Simulation summary

hcp nickel [P6$_3$/mmc], +0.8% axial strain in the [1$\bar{1}$00] direction; DFT-PBEsol; mean strain normal to the load axis: -0.232 %
zinc-blende aluminum nitride, -2% axial strain in the [001] direction; DFT (r2SCAN) (remark: without LO-TO splitting); highest-frequency Γ mode without LO–TO splitting: 673 cm-1 [observed: AlN (F-43m): highest zone-centre phonon 646 cm⁻¹ (film, infrared spectroscopic ellipsometry)]
TaNbO$_5$ [Pmm2], +2% equibiaxial strain in (001), other strain components zero; DFT-PBE; hole effective mass (harmonic mean over directions): 2.005 m₀; total energy per atom referenced to zero strain: 13.17 meV per atom; mean in-plane stress σ$_∥$ (positive = tensile): 8.445 GPa
ordered CdS$_{0.5}$Te$_{0.5}$ [Cm]; HSE06@PBE; calculated bandgap: 0.84 eV
NbS2, sheet, +1% biaxial strain in its plane; DFT-PBEsol; E$_{vac}$ − E$_F$: 6.11 eV
LaFe4P12 [Im-3]; MACE-MPA-0 (machine-learned potential); volume per atom: 14.1 Å³ per atom [observed: volume 14.13 Å³/atom (diffraction)]
LuAuSn [F$\bar{4}$3m], +0.8% axial strain in the [001] direction; DFT-PBE; density of states within about 0.2 eV of the Fermi energy: 0.080 states/eV per atom; total energy per atom referenced to zero strain: 0.429 meV per atom; uniaxial stress (tension positive): 0.702 GPa
InAlO$_3$ [R32]; DFT-PBEsol; CBM effective mass: 0.26 m₀